[optB88-vdW] MoZrP (P-62m), +0.8% biaxial strain in the (0001) plane: theoretical electronic band gap = 0.0 eV
[GLLB-SC] Al4Ga4P7As (P3m1), -0.5% uniaxial strain along [0001]: theoretical electronic band gap = 2.0 eV
[GGA-PBEsol] ZnMgO2 (P-6m2), -1.5% biaxial strain in the (10-10) plane, other dimensions held: theoretical electronic band gap = 1.2 eV; vs expt.: Mg0.5Zn0.5O (alloy): band gap = 4.5 eV (film, metastable solid solution)
[GW (G0W0@PBE)] HfSSe (P-3m1): theoretical electronic band gap = 1.3 eV
[B3LYP] cubic strontium titanium oxide: theoretical electronic band gap = 3.7 eV; vs expt.: band gap = 3.25 eV (perovskite, indirect)
[PBE0@PBE] zinc telluride (P63mc): theoretical electronic band gap = 3.0 eV; vs expt.: ZnTe (phase not stated): band gap = 2.26 eV (300 K, direct; zincblende and wurtzite not distinguished)
[HSE06@PBE] AlGa2YN4 (Pm), +1.6% biaxial strain in the (001) plane, other dimensions held: theoretical electronic band gap = 2.4 eV
[LDA] Au3Cd3AlAs (Pmm2): theoretical electronic band gap = 0.0 eV
[PW91] Co6NbTa (P-6m2), +1.2% uniaxial strain along [0001]: theoretical electronic band gap = 0.0 eV
[GGA-PBE] SnHfSr2O6 (P4/mcc): theoretical electronic band gap = 3.6 eV
[HSE06@PBE] CuAu-ordered AlGaAs2, +2% biaxial strain in the (001) plane, other dimensions held: theoretical electronic band gap = 1.2 eV
[GGA-PBEsol] Ga2ScAlO6 (R3), R3 order with 75% unlike pairs: theoretical electronic band gap = 4.0 eV
[r²SCAN] AlCu6Ge (Pmm2): theoretical electronic band gap = 0.0 eV
[revPBE+D3(BJ)] Zn2SSe (P-4m2): theoretical electronic band gap = 1.8 eV
[GGA-PBEsol] tin(IV) oxide (I4/mmm): theoretical electronic band gap = 1.7 eV; vs expt.: SnO2 (phase not stated): band gap = 3.6 eV (bulk, approximate)
[vdW-DF] InGaP2 (P3m1): theoretical electronic band gap = 0.2 eV; vs expt.: InGaP2 (phase not stated): band gap = 1.8 eV
[WC] FePtGeSi (P21) (remark: doubtful): theoretical electronic band gap = 0.0 eV
[PBEsol+D3(BJ)] tricalcium diphosphide (P-3m1): theoretical electronic band gap = 1.3 eV
[AM05] TaNi3Cu3Ga (Pmmm): theoretical electronic band gap = 0.0 eV
[HSE] elpasolite dicesium sodium yttrium hexachloride: theoretical electronic band gap = 6.6 eV
[HSE06@PBE] BaSrHfSnO6 (Pmmm), -0.8% uniaxial strain along [010]: theoretical electronic band gap = 5.3 eV
[PBEsol+D3(BJ)] AlGa6InN8 (Cm), +3% uniaxial strain along [100]: theoretical electronic band gap = 1.3 eV
[GGA-PBE] NaCl-type caesium fluoride, +3% biaxial strain in the (001) plane, other dimensions held: theoretical electronic band gap = 5.0 eV; vs expt.: unstrained CsF (Fm-3m): band gap = 10.0 eV
[PBE0] AuI (P42/ncm), +4.5% biaxial strain in the (001) plane: theoretical electronic band gap = 3.0 eV
[GGA-PBE] LiZnPO4 (Pnma): theoretical electronic band gap = 4.4 eV
[HSE06@PBE] W3MoO12 (Pmm2), -4.5% biaxial strain in the (001) plane: theoretical electronic band gap = 1.9 eV
[PW91] SnRuSr2O6 (Fm-3m): theoretical electronic band gap = 0.0 eV
[PBEsol0] Al2ScYN4 (P2/m): theoretical electronic band gap = 2.3 eV
[LDA] VTaSe5 (I4mm), at 3 GPa: theoretical electronic band gap = 0.0 eV
[LDA] HfCe3O8 (C2/m): theoretical electronic band gap = 1.9 eV
[non-SCC DFTB+LJ (tight binding)] h-BN (P63/mmc), -1% biaxial strain in the (0001) plane: theoretical electronic band gap = 3.4 eV; vs expt.: unstrained BN (hexagonal, P63/mmc): band gap = 6.5 eV (approximate)
[HSE06@PBE] sodium metathioantimonite (R-3m): theoretical electronic band gap = 1.6 eV; vs expt.: NaSbS2 (monoclinic, C2/c): band gap = 1.73 eV (powder, 300 K, UV-Vis diffuse reflectance)